[r²SCAN] CdGaSbS (space group R3m), ε_biax = -1.6% in the (11-20) plane: mean atomic volume = 26.6 A^3/atom
[LAK] Ta5MoN6 (space group Imm2): near-Fermi-level density of states (DOS, window half-width ≈ 0.4 eV) = 0.254 states/eV per atom
[SevenNet-l3i5 (machine-learned potential)] Rb2AuBr (space group R-3m) (remark: without LO-TO splitting): ω_max(Γ) = 76 cm^-1
[SevenNet-0 (machine-learned potential)] Al2Si2SO5 (space group Cm): ΔHf = -2.25 eV per atom
[BEEF-vdW] PbB2O3F2 (space group P31m): mean atomic volume = 11.1 A^3/atom
[HSE06] tetragonal YC2 (space group I4/mmm), -1% biaxial strain in the (001) plane: theoretical electronic band gap = 0.00 eV; vs experiment: unstrained YC2 (I4/mmm): band gap 0 eV (a metal, no gap)
[PBEsol] CdGeAsSb (space group Cc), (100) in-plane biaxial strain of +2%, no out-of-plane cell relaxation: minimum optical phonon frequency ω_min at the Γ point (imaginary modes negative) = 39.91 cm^-1
[HSEsol] CaLaNiCu (space group Amm2), -3% uniaxial strain along [001]: mean atomic volume = 22.6 A^3/atom
[DD-r2SCANH] AlIn3GeO8 (space group Cm), using the AlGa3GeO8 cell parameters: theoretical electronic band gap = 4.93 eV
[r²SCAN] Ti4Fe (space group I4/m): minimum optical phonon frequency ω_min at the Γ point (imaginary modes negative) = 81.71 cm^-1
[MS2] rock-salt ScSe (space group Fm-3m), ε_biax = -0.75% in the (110) plane: mean atomic volume = 20.1 A^3/atom; vs experiment: unstrained ScSe (Fm-3m): volume 20.09 Å³/atom (diffraction)
[PBEsol] FeCd2Ag (space group P4/mmm), ε_biax = +3% in the (001) plane: theoretical electronic band gap = 0.00 eV